When rhombohedral Na2InSbBr6 [R3] is calculated with GW (G0W0 from r²SCAN), the theoretical band gap is 3.33 eV.
When cubic La6Al2O [Fm-3m] (-0.75% axial strain in the [110] direction) is calculated with HSE06, the theoretical band gap is 0.00 eV.
When cubic AuSn [Pm-3m] is calculated with HSE06, the theoretical band gap is 0.00 eV. Experimentally, AuSn (B8_1, P63/mmc) has a band gap of 0 eV (a metal, no gap).
We ran HSE06 on tetragonal PtSeO4 [I-4] (same cell size and shape as PtSO4) and found that its theoretical band gap is 2.92 eV.
When monoclinic KSeO2F [P21/m] is calculated with GW (G0W0 from r²SCAN), the theoretical band gap is 7.11 eV.
When InHHfF6 [P1] is calculated with v2-sregTM, the theoretical band gap is 4.05 eV.
We ran HSE06 on columbite TiO2 ((001) plane strained biaxially by -0.5%) and found that its theoretical band gap is 4.18 eV. Experiment gives TiO2 (Pbcn) a band gap of 3.18 eV (powder, nanostructure, valence-loss EELS and UV-VIS diffuse reflectance).
When rhombohedral Bi3InSe6 [R3m] is calculated with HSE06+D3(BJ), the theoretical band gap is 0.77 eV. Measurements on Bi1.5In0.5Se3 (alloy, R-3m) find a band gap of 0.6 eV (film, optical).
We ran HSE06 on tetragonal Y2AlGaO4S2 [I4mm] and found that its theoretical band gap is 3.77 eV.
When Mg4ZnS5 [I-4m2] is calculated with r2SCAN, the theoretical band gap is 3.64 eV.
We ran HSE06 on tetragonal CsAgH2I4 [I422] and found that its theoretical band gap is 1.92 eV.
When tetragonal ScZrZn [P4/nmm] (same cell size and shape as ScZrAl) is calculated with optB86b-vdW, the theoretical band gap is 0.00 eV.
We ran r²SCAN+rVV10 on rhombohedral Te2Se [R3m] ((0001) plane strained biaxially by -2.4%) and found that its theoretical band gap is 0.59 eV.
We ran r2SCAN on trigonal Ta3MoSi2C2 [P3m1] (same cell size and shape as Ta3MoGa2C2) and found that its theoretical band gap is 0.00 eV.
When Ca2H2O2ClBr [P3m1] (on the lattice of Pb2H2O2ClBr) is calculated with r²SCAN+SOC, the theoretical band gap is 4.60 eV.
When triclinic In2AlGaSe4 [P1] is calculated with HSE06, the theoretical band gap is 1.51 eV.
When monoclinic Ba2Ga4Se3STe4 [Pm] is calculated with HSE06, the theoretical band gap is 1.94 eV.
When tetragonal BeMg2ZnS4 [P-42m] is calculated with HSE06, the theoretical band gap is 4.31 eV.
We ran HSE06 on trigonal NbVInC [P-3m1] and found that its theoretical band gap is 0.00 eV.
When monoclinic Mg2CdZnTe4 [Cm] (+1.5% strain along the [010] axis, no transverse cell relaxation) is calculated with HSE06, the theoretical band gap is 2.27 eV.
We ran PBEsol+DMFT on HfTiZn [P4/nmm] and found that its theoretical band gap is 0.00 eV.
When orthorhombic Hf2SnSiO8 [Cmm2] is calculated with PBEsol, the theoretical band gap is 2.90 eV.
We ran OFR2 on orthorhombic Si5C3Sn2 [Imm2] and found that its theoretical band gap is 0.00 eV.
When rhombohedral Mg5Se2Te3 [R3m] is calculated with LDA, the theoretical band gap is 1.86 eV.